DFT results

formula, space group, case, functional, remark, result, measured
cubic RbAu, Fm-3m, -, hybrid DFT (HSE06), -, calculated E_gap 2.8 eV, -
orthorhombic Ta₄CuPtAl₄, Amm2, -, DFT-PBEsol, -, formation energy -0.3 eV per atom, -
monoclinic SrCaAg₄S₄, C2/m, -, MS-B86bl, -, calculated E_gap 1.1 eV, -
BeZn3S2Se2, Cmm2, "+1% biaxial strain in the (001) plane, other dimensions held", hybrid DFT (HSE06), -, calculated lowest direct band-gap energy E_dir 3.196 eV, -
rhombohedral InGa₃PAs₃, R3m, -, r2SCANh, -, calculated lowest direct band-gap energy E_dir 1.015 eV, -
trigonal RhPt₂Ge₂, P-3m1, -, DFT-PBEsol, -, volume per atom 16 Å³ per atom, -
rhombohedral Sr₂PtZn, R3m, -, DFT-PBEsol, without LO-TO splitting, highest optical phonon frequency at Γ 194 cm-1, -
tetragonal Sr₄BiTe₂Br, I4/mmm, -, DFT-PBEsol, -, Debye temperature from elastic constants 192.9 K, -
tetragonal K₂MgGeS₄, I-42m, -, r2SCAN+D3(BJ)-ATM, -, average electron effective mass 0.71 m₀, -
trigonal Hg₃Zn₅S₅Se₃, P3m1, biaxially strained by -1.2% in the (0001) plane, r2SCAN+rVV10, -, strain energy per atom 2.263 meV per atom; mean in-plane stress σ_∥ (positive = tensile) -1.353 GPa, -
CsKAg2Te2, P-3m1, -, hybrid DFT (HSE06), -, calculated E_gap 1.5 eV, -
FeRh2In, Fm-3m, -, DFT (r2SCAN), without LO-TO splitting, highest optical phonon frequency at Γ 209 cm-1, -
trigonal ordered Cd₀.₅Zn₀.₅Te, P3m1, -, PBEsol on HSE06 bands+SOC, -, "electron mobility (directional average, 300 K) 1107 cm² V⁻¹ s⁻¹; electron mobility (⊥ c, 300 K) 1102 cm² V⁻¹ s⁻¹; electron mobility (∥ c, 300 K) 1116 cm² V⁻¹ s⁻¹; direction-averaged hole drift mobility at 300 K 145.3 cm² V⁻¹ s⁻¹; 300 K ab-plane hole mobility μ_h 184.4 cm² V⁻¹ s⁻¹; hole mobility parallel to c at T = 300 K 67.01 cm² V⁻¹ s⁻¹", -
kesterite-type Cu₂ZnGeSe₄, -, -, BEEF-vdW, -, volume per atom 23 Å³ per atom, Cu2ZnGeSe4 (I-42m): volume 21.73 Å³/atom (diffraction)
tetragonal W₅Mo₄, I4/mmm, under 2.5 GPa pressure, MACE-MPA-0 (machine-learned potential), -, volume per atom 16 Å³ per atom, -
monoclinic K₂PdO₃, C2/m, -, SevenNet-l3i5 (machine-learned potential), -, volume per atom 15 Å³ per atom, -
rhombohedral NaVCl₆, R-3, -, hybrid DFT (HSE06), -, calculated lowest direct band-gap energy E_dir 2.032 eV, -
rhombohedral Sb₄Se₃, R-3m, [1-100] axis strained uniaxially by -1%, MACE-MPA-0+D3(BJ) (machine-learned potential), -, volume per atom 27 Å³ per atom, -
cubic PbSiO₃, Pm-3m, -, AFQMC, -, cohesive energy (E_coh) 5.255 eV per atom, -
SrAl2P2, P63/mmc, -, DFT-PBEsol, -, K_0 68 GPa, -
monoclinic ordered Sr₀.₂₅Ca₀.₇₅Sb₂, Cm, -, PET-OMat-S (machine-learned potential), -, K_0 31 GPa, -
orthorhombic Ca₂Mg₃InZn₄, C222, -, DFT (LDA), -, average DOS within approximately ±0.4 eV of the Fermi level 0.504 states/eV per atom, -
hexagonal Ti₂PtAuIn₂, P-6m2, -, DFT (LDA), -, formation energy -0.5 eV per atom, -
monoclinic ZrWSe₄, P2/m, -, vdW-DF3-opt2, -, volume per atom 22 Å³ per atom, -
monoclinic Ca₄PBiBr₂, P2/m, -, DFT-PBEsol, -, formation energy -1.5 eV per atom, -
tetragonal AlHfZn, I4mm, -, OFR2, -, calculated E_gap 0.0 eV, -
tetragonal BeCa₃O₄, I-42m, -, MS-PBEl, -, average electron effective mass 0.43 m₀, -
orthorhombic SrSnS₃, Pnma, -, DFT-PBEsol, doubtful, mean clamped-ion dielectric constant 9.846; isotropically averaged refractive index n(λ → ∞) 3.138, -
tetragonal CoIn₂Cu, P4/mmm, -, DFT (r2SCAN), not the ground state, lowest zone-center optical phonon frequency (negative if imaginary) 98.82 cm-1, -
monoclinic Cs₂Li₂SnO₄, C2/m, -, DFT-PBEsol, -, formation energy -1.7 eV per atom, -
tetragonal Ti₃Zn₂Ge, P4/mmm, -, LAK, doubtful, volume per atom 16 Å³ per atom, -
orthorhombic Ga₄PAsSb₂, Pmm2, -, SevenNet-0 (machine-learned potential), -, formation energy -0.2 eV per atom, -